Simulation summary

We ran optB88-vdW on monoclinic Ba2HgAsSb (P21/m) (remark: doubtful: the gap is so narrow that the bands may be crossed or inverted) and found that its theoretical direct band gap is 0.187 eV.
We ran DFT-HSE06 on a Ce substitutional on Ba (Ce_Ba) in rhombohedral BaMoO3 (R-3m) (1-in-7 replacement) and found that its ΔE_sub is 0.45 eV.
When trigonal BaCaCu2Si2 (P-3m1) is calculated with AM05, the E_f is -0.31 eV per atom.
When MnRh2TeO8 (P2/m) is calculated with BEEF-vdW, the DOS near EF (about ±0.4 eV) is 0.406 states/eV per atom, the degree of spin polarisation around EF is 0.70 % and the largest single-site spin moment (m_max) is 2.470 Bohr magnetons.
We ran DFT-PBEsol on the (100) surface plane of tetragonal Hf2CuGa2 (P4/mbm) (film 12.7 angstroms in thickness) and found that its specific surface energy is 2.10 J m⁻².
We ran PET-OMAD-S (machine-learned potential) on Ga3NAsSb (Cm) and found that its bulk modulus B is 77 GPa.
When an Al substitutional on Fe (Al_Fe) in trigonal Ba3CaFe2O9 (P-3m1) (1-in-4 replacement) is calculated with DFT-HSE06 (remark: doubtful: the k-mesh, or the interpolation on it, may be too coarse), the theoretical largest gap near EF is 0.471 eV, the theoretical occupied-unoccupied gap is 0.310 eV and the net spin magnetic moment per cell is 5 Bohr magnetons.
When the (11-20) surface of RbMgRhCl6 (P312) (9.4 Å film) is calculated with DFT-HSE06, the average distance from each atom to its closest neighbor is 2.410 Å, the geometric slab thickness excluding atomic radii is 9.140 Å and the shortest nearest-neighbor distance is 2.227 Å.
When monoclinic CoTe2 (C2/m) is calculated with PBEsol+DMFT, the theoretical electronic band gap is 0.00 eV. Experimentally, CoTe2 (Pnnm) has a band gap of 0 eV (a metal, no gap).
When a Sn substitutional on Zr (Sn_Zr) in cubic La2Zr2O7 (Fd-3m) (1-in-8 replacement) is calculated with DFT-HSE06, the unit cell dimension a is 10.77 Å, the average distance from the impurity site to the 6 nearest atoms is 2.072 Å and the change in cell volume per atom is -0.259 %.
We ran r2SCAN+D3(BJ) on neutral Ti on the Zr site (Ti_Zr) (site 3 of 4) in orthorhombic Zr5Ti3N4 (Pmm2) (36-atom supercell, elemental reference states) and found that its formation enthalpy is -0.11 eV.
We ran MACE-MPA-0 (machine-learned potential) on a Bi substitutional on Mn (Bi_Mn) in orthorhombic LaMn2SiN (Cmcm) (1-in-12 replacement) (remark: not the ground state) and found that its ΔE_sub is 2.59 eV.
When a neutral vacant Mn site (Va_Mn) in hexagonal LaMn2Rh3 (P6/mmm) (36-atom supercell, elemental reference states) is calculated with r2SCAN+rVV10, the formation enthalpy is 1.75 eV.
When a Mg substitutional on Zr (Mg_Zr) in 1T-ZrTe2 (1-in-9 replacement) is calculated with DFT-r2SCAN (remark: doubtful), the DOS near EF (about ±0.4 eV) is 0.263 states/eV per atom.
We ran DD-RSH-CAM on S substituting for O (site 3 of 3) in ZrSi2O6 (C2/c) (1 in 24) and found that its theoretical largest gap near EF is 7.169 eV and its theoretical occupied-unoccupied gap is 7.169 eV.
We ran DFT-PBEsol on tetragonal Zr2TaSi2 (P4/mbm) and found that its DOS near EF (about ±0.2 eV) is 0.411 states/eV per atom.
We ran DFT-r2SCAN on an Os substitutional on Fe (Os_Fe) in monoclinic V4FeGe3 (C2/c) (1-in-4 replacement) (remark: doubtful: the cells may be in different spin or electronic states, so their differences needn't come from the stated change) and found that its ΔE_sub is 0.25 eV.
We ran DFT-HSE06 on the (010) surface of K2Ti2O5 (C2/m) (7.5 Å film) and found that its theoretical direct band gap is 5.326 eV.
When tetragonal Ti5InGa2 (I4/mcm) is calculated with DFT-HSE06, the DOS near EF (about ±0.4 eV) is 0.834 states/eV per atom.
We ran vdW-DF2 on a neutral interstitial O atom (O_i) in tetragonal Hf2MoPt (P4/mmm) (32-site supercell) and found that its DOS near EF (about ±0.4 eV) is 0.674 states/eV per atom.
When a neutral vacant Sc site (Va_Sc) in cubic YScAgIn (F-43m) (32-site supercell) is calculated with HSEsol, the DOS near EF (about ±0.4 eV) is 0.492 states/eV per atom.
We ran rVV10 on Li substituting for Ag in Mg2Sc3Ag (P4/mmm) (25% Li) and found that its DOS near EF (about ±0.4 eV) is 1.154 states/eV per atom.
We ran rVV10 on a neutral H interstitial in Mg2Ga2S5 (P-3m1) (36-atom cell, from the pure elements) and found that its formation enthalpy is 1.49 eV.
We ran PET-OMat-S+D3(BJ) (machine-learned potential) on SrLaAgTe3 (P21/m) and found that its V/N is 32.2 Å³/atom.